Computed values

CrCu3 (#221) / WC (remark: not the ground state) / net magnetic moment μ 1.05 Bohr magnetons per atom
Fe3Ga (#71), +2% strain applied along the [010] axis / SCAN / net magnetic moment μ 1.91 Bohr magnetons per atom
Mn3Ir (#223) / r2SCAN-L (remark: not the ground state) / net magnetic moment μ 1.47 Bohr magnetons per atom
CoAl4 (R-3m) / GGA-PBEsol / net magnetic moment μ 0.11 Bohr magnetons per atom
Eu2PdPtGe6 (#38) / HSE06 / net magnetic moment μ 1.39 Bohr magnetons per atom
Rh2Co3Ni (#12), +2% strain applied along the [001] axis / r²SCAN / net magnetic moment μ 1.39 Bohr magnetons per atom
L12 Ni3Fe, -3% strain along [110], no Poisson relaxation / HSE06 / net magnetic moment μ 1.52 Bohr magnetons per atom; vs observed: unstrained Ni3Fe (Pm-3m): saturation moment per atom 1.183 μB (magnetic induction)
Ca2VO3 (#71), -1.6% strain applied along the [010] axis / HISS / net magnetic moment μ 0.00 Bohr magnetons per atom
TaRuFe4 (#216) / TPSS / net magnetic moment μ 1.35 Bohr magnetons per atom
Mn2GeSiAs4 (#82) / BLYP (remark: not the ground state) / net magnetic moment μ 1.18 Bohr magnetons per atom
CoIr7 (#225) / PBEsol+SOC / net magnetic moment μ 0.31 Bohr magnetons per atom
TiNbO4 (#119) / r²SCAN / net magnetic moment μ 0.13 Bohr magnetons per atom
WVMo2S8 (#187) / rVV10 / net magnetic moment μ 0.07 Bohr magnetons per atom
MnIr2Al (Fm-3m), on the lattice of MnCo2Al / LDA / net magnetic moment μ 0.97 Bohr magnetons per atom
Ti2Co3Al (#65) / OFR2 / net magnetic moment μ 0.33 Bohr magnetons per atom
FeAl (Imma), at 6 GPa / r²SCAN (remark: doubtful: the cells may differ in a second way, such as a distortion that only some of them made, so their differences needn't come from the stated change) / net magnetic moment μ 1.05 Bohr magnetons per atom